First-principles data

Compound  Space group  Case  Functional  Remark  Highest zone-center phonon [cm⁻¹]  experimental value
SnPo  No. 216  -  PBEsol+SOC  without LO-TO splitting  101  -
ZrTiGe<sub>2</sub>O<sub>8</sub>  No. 71  pressurized to 10 GPa  r2SCAN meta-GGA  without LO-TO splitting  883  -
CrB-type YGe  -  uniaxial [100] strain of -2.4%  DFT (PBEsol)  without LO-TO splitting  215  -
GeSi<sub>3</sub>  No. 63  -  PET-OMAD-S (machine-learned potential)  without LO-TO splitting  483  Si0.75Ge0.25 (diamond-type random alloy, Fd-3m): highest zone-centre phonon = 502 cm⁻¹ (film, 300 K, Raman scattering)
wurtzite InSb  -  sheared by +4.5% between the [0001] and [1-100] axes  PBEsol+D3(BJ)  doubtful: differences from other cells or methods may come from unequal k-meshes, smearings or other settings; without LO-TO splitting  183  unstrained InSb (zinc blende, F-43m): highest zone-centre phonon = 180 cm⁻¹ (Raman spectroscopy)
SnSiP2  I-42d  -  r2SCAN meta-GGA  without LO-TO splitting  482  -
Ti<sub>2</sub>GaO  No. 160  -  HSE06 hybrid DFT  without LO-TO splitting  526  -
BiNbO<sub>4</sub>  No. 15  +2% isotropic strain within the (001) plane  DFT (PBEsol)  without LO-TO splitting  748  unstrained BiNbO4 (Pnna): highest zone-centre phonon = 894 cm⁻¹ (powder, Raman scattering at room temperature)
NbTiGe  No. 139  cell parameters taken from HfTiGe  HSE06 hybrid DFT  without LO-TO splitting  351  -
Ru2ZrN  Cmmm  -  DFT (PBEsol)  without LO-TO splitting  535  -
HfZr<sub>3</sub>C<sub>2</sub>N<sub>2</sub>  No. 47  -  PET-MAD-S 1.6 (machine-learned potential)  without LO-TO splitting  594  -
MgHgPb<sub>2</sub>P<sub>4</sub>  No. 82  -  DFT (PBEsol)  without LO-TO splitting  353  -
Ga<sub>5</sub>N<sub>4</sub>P  No. 44  -  GFN1-xTB (tight binding)  without LO-TO splitting  471  -
InGa<sub>3</sub>AsBi<sub>3</sub>  No. 38  +1% biaxial (001) strain at constant perpendicular cell length  DFT (PBEsol)  without LO-TO splitting  206  -
MoNbS<sub>2</sub>Se<sub>2</sub>  No. 187  cell parameters taken from MoVS<sub>2</sub>Se<sub>2</sub>  rVV10  without LO-TO splitting  398  -
BaSrCa<sub>2</sub>O<sub>2</sub>Se<sub>2</sub>  No. 156  -  HSE06 hybrid DFT  without LO-TO splitting  558  -
Cu<sub>3</sub>AgCl<sub>4</sub>  No. 121  -  HSE06 hybrid DFT  without LO-TO splitting  225  -
Pt<sub>5</sub>Cd  No. 12  cell parameters taken from Pt<sub>5</sub>Zn  DFT (PBEsol)  without LO-TO splitting  228  -
Li<sub>2</sub>SrI<sub>4</sub>  No. 12  -  HSE06 hybrid DFT  without LO-TO splitting  301  -
HfSn<sub>2</sub>S<sub>6</sub>  No. 148  pressurized to 2 GPa  PET-OMAD-S+D3(BJ) (machine-learned potential)  without LO-TO splitting  341  -
Cu3Au-type HfPt<sub>3</sub>  -  -1.5% isotropic strain within the (001) plane  DFT-LDA  without LO-TO splitting  186  -
CaMgGa<sub>3</sub>  No. 119  cell parameters taken from CaZnGa<sub>3</sub>  PET-MAD-S 1.6 (machine-learned potential)  without LO-TO splitting  295  -
hexagonal Fe<sub>3</sub>Sn  -  -  DFT (PBEsol)  without LO-TO splitting  272  -
CdPbGeO4  Pmc21  -  DFT (PBEsol)  without LO-TO splitting  500  -